We ran r²SCAN+rVV10 on nickel diiodide (Pnnm) and found that its largest atomic moment is 1.35 μB, its magnetisation is 0.00 T and its lead of parallel spins over the best other order is -119 meV per magnetic atom. In experiments on NiI2 (R-3m), the ordered moment is 1.6 μB (for Ni, 4.2 K, neutron diffraction).

We ran r²SCAN+U on Ba1 Mn2 Na1 O6 (P6₃/mmc) and found that its largest atomic moment is 2.44 μB, its magnetisation is 0.00 T and its lead of parallel spins over the best other order is -68 meV per magnetic atom.

We ran HSE06 on BiOsO4 (C2/c) and found that its largest atomic moment is 1.29 μB and its magnetisation is 0.00 T.

We ran r²SCAN+U on Br1 Co2 Cs3 O5 (P3m1) and found that its largest atomic moment is 2.76 μB, its magnetisation is 0.00 T and its lead of parallel spins over the best other order is -464 meV per magnetic atom.

When Ca2 Co1 Ni3 (P6₃/mmc) is calculated with r2SCAN, the largest atomic moment is 1.82 μB, the magnetisation is 0.28 T, the size of the spin polarisation at Fermi level is 52 % and the lead of parallel spins over the best other order is 16 meV per magnetic atom.

When HfFeSb (F-43m) is calculated with PBE, the largest atomic moment is 1.10 μB, the magnetisation is 0.20 T, the size of the spin polarisation at Fermi level is 98 % and the lead of parallel spins over the best other order is 34 meV per magnetic atom.

When Li2 Mn1 O6 Te1 (P3̄1c) is calculated with r2SCAN, the largest atomic moment is 2.47 μB, the magnetisation is 0.00 T and the lead of parallel spins over the best other order is -5.7 meV per magnetic atom.

We ran r²SCAN+U on ScCr2F7 (C2/m) and found that its largest atomic moment is 2.91 μB, its magnetisation is 0.00 T and its lead of parallel spins over the best other order is -133 meV per magnetic atom.